Calculated properties

rock-salt TiC in Fm-3m, (001) surface, 12.9 Å film
functional: vdW-DF-C09
vacuum work function: 4.56 eV
measured: work function 3.8 eV ((001) face, experiment quoted from Oshima et al.)

PdNi5, (100) film, about 8 Å thick ({110} on the underlying cubic axes), with Mn for the outermost Ni
functional: GGA-PBEsol
vacuum work function: 3.84 eV

AlCu in P-6m2, (11-20) surface, film thickness 4.1 Å
functional: DFT-LDA
vacuum work function: 4.57 eV

TaNb3AsP3 in Cm, (010) surface, film thickness 8.4 Å
functional: optB88-vdW
vacuum work function: 4.82 eV

L12 Fe3Pt, (111) surface, film thickness 8.5 Å
functional: GGA-PBEsol
vacuum work function: 5.01 eV

ordered Mg0.75Cd0.25 in Pm-3m, (111) surface, film thickness 12.5 Å
functional: GGA-PBE
vacuum work function: 3.86 eV

cubic zirconium monocarbide, (001) surface, film thickness 9.4 Å
functional: GGA-PBE
vacuum work function: 3.95 eV
measured: ZrC (Fm-3m): work function 3.8 eV

MoSeTe in R3m, free-standing 2D crystal, 4 monolayers
functional: GGA-PBEsol
remark: doubtful
vacuum work function: 5.36 eV

W2MoSi6 in C222, (001) surface, film thickness 19.9 Å
functional: r²SCAN
vacuum work function: 4.24 eV

ZnSiSb2 in R3m, (11-20) surface, film thickness 10.7 Å
functional: GGA-PBE
remark: doubtful
vacuum work function: 4.48 eV

CuP2 (copper diphosphide) in P2_1/c, (110) surface, film thickness 10.6 Å
functional: GGA-PBEsol
vacuum work function: 4.72 eV

MoGeSi in Cmcm, (001) surface, 9.3 Å film
functional: GGA-PBE
vacuum work function: 4.24 eV